Computed values

orthorhombic La₂Y₂PtCu₃ in Pmm2, Pmm2 order with 75% unlike pairs by HSE06 => density of states N(E) averaged over approximately E_F ± 0.4 eV 0.686 states/eV per atom
SO2 in Aea2, at 1.5 GPa by HSE12s => computed direct band gap 5.220 eV, hole effective mass (harmonic mean over directions) 1.655 m_e
triclinic C₂₂H₁₂S₄ in P1̄ by rVV10 (remark: doubtful: the cell isn't fully relaxed) => formation energy per atom -0.04 eV/atom
tetragonal Sr₄Zr₃O₁₀ in I4/mmm, +3% uniaxial strain along [100], other dimensions held by GGA-PBEsol => hole effective mass (harmonic mean over directions) 1.476 m_e, strain energy per atom 10.75 meV/atom, uniaxial stress (+ tensile, − compressive) 7.779 GPa
SiP in Pnnm, at 8 GPa by HSEsol => computed E_g 0.00 eV [expt.: SiP (Cmc21) at ambient pressure: band gap = 1.71 eV]
rhombohedral Zn₂SbTi₃O₈ in R3̄m, +1% biaxial strain in the (10-10) plane by GGA-PBEsol => computed E_g 0.00 eV
Ga3In4As4Sb3 in R3m, -1% biaxial strain in the (0001) plane by r²SCAN => relative change in the (0001) interplanar spacing 0.484 %
tetragonal NbMnPt₄Al₂ in P4/mmm by PET-OMat-S (machine-learned potential) (remark: not the ground state) => bulk elastic modulus 180 GPa
AgInGa5 in P4/mmm, -2.4% biaxial strain in the (110) plane by HSE06 => computed E_g 0.00 eV
tetragonal PrRhNiSnSb in P4/nmm by PET-OMat-S (machine-learned potential) (remark: without LO-TO splitting) => highest phonon wavenumber at q = 0 (without LO–TO splitting) 246 cm⁻¹
monoclinic Ru₆Al₅Ga₃ in Pm, on the lattice of Co6Al5Ga3 by HSE06 => computed E_g 0.00 eV
β-tellurium dioxide in Pbca, -1.5% biaxial strain in the (001) plane by RS-DDH => computed direct band gap 3.816 eV [expt.: unstrained TeO2 (Pbca): optical gap = 3.7 eV (optical absorption)]
rhombohedral Ru₃AlCo₃ in R3m by GGA-PBEsol (remark: not the ground state) => formation energy per atom 0.09 eV/atom
tetragonal SrAgO₂ in P4/mmm by LAK => formation energy per atom -1.74 eV/atom
hexagonal BaMoSe₃ in P6₃/mmc by optPBE-vdW => V/N 26.5 Å^3/atom
monoclinic FeNi₂Se₄ in C2/m, spins 120° spiral by GGA-PBEsol => total magnetic moment per atom 0.00 μB per atom
rhombohedral LiFeSe₂ in R3̄m by r²SCAN => mean carrier speed at the Fermi energy 2.334 10⁵ m/s, electron spin polarization in an energy window around E_F -20.43 %
orthorhombic Cu₃FeSe₂S₂ in Cmm2 by WC => total magnetic moment per atom 0.38 μB per atom
Pd3Se4 in Fd-3m by HSE06 (remark: without LO-TO splitting) => highest phonon wavenumber at q = 0 (without LO–TO splitting) 249 cm⁻¹
orthorhombic La₃Pb₇ in Cmmm by r²SCAN => formation energy per atom -0.60 eV/atom
tetragonal Pb₃Ge₂Sn in I4̄m2 by LAK => computed E_g 0.00 eV
PbSi3 in P3m1 by LAK => density of states N(E) averaged over approximately E_F ± 0.4 eV 0.150 states/eV per atom
tetragonal Ir₂PtNi in P4/mmm by GGA-PBEsol => density of states N(E) averaged over approximately E_F ± 0.2 eV 1.242 states/eV per atom, mean carrier speed at the Fermi energy 3.649 10⁵ m/s
MgYAu2 in P4/mmm by PET-OMAD-S (machine-learned potential) => G_H 30.75 GPa, modulus of elasticity (Hill average) 82.04 GPa, energy relative to the P63/mmc phase 65.70 meV/atom, Poisson's ratio (Voigt–Reuss–Hill average) 0.334, longitudinal sound velocity v_l (polycrystalline) 3.411 km s⁻¹, S-wave velocity of the polycrystalline material 1.703 km s⁻¹